Calculated properties

Fe1 Ni9 Zn2 (space group P4/mmm, no. 123) by MGGAC -> net magnetic moment μ 0.7 μB per atom
Cs2CuMnI5Cl (space group Fmm2), spins 120° spiral by PBEsol -> net magnetic moment μ 0.0 μB per atom
NiAu (space group R-3m), on the lattice of PdAu by PBEsol -> net magnetic moment μ 0.3 μB per atom
Co2PtPd (space group P4/nmm) by HISS -> net magnetic moment μ 1.2 μB per atom
CsCrTe2 (space group R3m), +0.5% biaxial strain in the (0001) plane by PBEsol -> net magnetic moment μ 0.8 μB per atom
Co2 Ni3 Pd2 (space group R3m, no. 160) by BEEF-vdW -> net magnetic moment μ 0.8 μB per atom
Fe4Pt3Ni (space group C2/m) by r²SCAN -> net magnetic moment μ 1.8 μB per atom
Ir2Co3PtAl2 (space group Pmmm), +1% biaxial strain in the (001) plane, other dimensions held by PBEsol -> net magnetic moment μ 0.6 μB per atom
Zr2Cr2AlC3 (space group P63/mmc) by PBEsol -> net magnetic moment μ 0.4 μB per atom
F6 Ni1 Sn2 (space group P-3, no. 147), spins alternating (10-11) planes by B3LYP -> net magnetic moment μ 0.0 μB per atom
Ir1 Mo1 O9 Ti1 (space group P4mm, no. 99) by LDA -> net magnetic moment μ 0.1 μB per atom
O (space group P4<sub>2</sub>/mnm, no. 136), at 2 GPa by r2SCAN+D4 -> net magnetic moment μ 1.0 μB per atom
Al4 Cr1 Pt2 (space group R-3m, no. 166) by optB88-vdW -> net magnetic moment μ 0.0 μB per atom
Co1 Ni4 Ru3 (space group P4/mmm, no. 123) by LDA -> net magnetic moment μ 0.3 μB per atom
SrCaCu2F8 (space group I422), on the lattice of SrCaAg2F8 by r²SCAN -> net magnetic moment μ 0.2 μB per atom
V2ZrS4Te2 (space group P-3m1), on the lattice of Hf2ZrS4Te2 by rev-vdW-DF2 -> net magnetic moment μ 0.3 μB per atom
As1 Mn1 Na1 O4 (space group I-4, no. 82), spins up-up-down by r²SCAN -> net magnetic moment μ 0.2 μB per atom
Ga1 Ir1 Te8 V3 (space group R3m, no. 160) by HSE06 -> net magnetic moment μ 0.2 μB per atom
Co3 Re1 Ru4 (space group Cmm2, no. 35), at 1.5 GPa by PBEsol -> net magnetic moment μ 0.1 μB per atom
Ag1 Co1 F6 Rh1 (space group P312, no. 149) by PBEsol -> net magnetic moment μ 0.3 μB per atom
B2 Fe5 Si1 (space group I4/mcm, no. 140) by BEEF-vdW -> net magnetic moment μ 1.1 μB per atom; vs measured: saturation moment per atom 1.133 μB (tetragonal Cr5B3 type, ceramic, 5 K, SQUID magnetometry)
Mn1 Mo1 Os1 Zn1 (space group F-43m, no. 216) by r²SCAN -> net magnetic moment μ 1.0 μB per atom
Au1 Cu2 Fe1 (space group R-3m, no. 166) by r²SCAN -> net magnetic moment μ 0.8 μB per atom
BaMn2PSb (space group I4mm), spins ferromagnetic by PBEsol -> net magnetic moment μ 0.7 μB per atom
Co1 Ni1 Pt4 (space group P4/nmm, no. 129) by r²SCAN -> net magnetic moment μ 0.7 μB per atom
Fe3 In1 Pt4 (space group Pmmm, no. 47) by HSE06 -> net magnetic moment μ 1.4 μB per atom
Ca3 Co1 Nb2 O9 (space group P-3m1, no. 164) by PBEsol -> net magnetic moment μ 0.2 μB per atom
CoNi5 (space group P2/m), +0.5% biaxial strain in the (100) plane by PBEsol -> net magnetic moment μ 0.8 μB per atom
CsRbV2F8 (space group P4/nmm) by r²SCAN -> net magnetic moment μ 0.0 μB per atom
H1 I1 Mn1 O1 (space group Pmc2<sub>1</sub>, no. 26) by DSH -> net magnetic moment μ 0.0 μB per atom
Ag2 Mg1 Mn2 O6 (space group R-3, no. 148) by HSE12s -> net magnetic moment μ 0.5 μB per atom
Fe9 Pt1 (space group P-6m2, no. 187), on the lattice of Ru9Pt by PBEsol -> net magnetic moment μ 2.5 μB per atom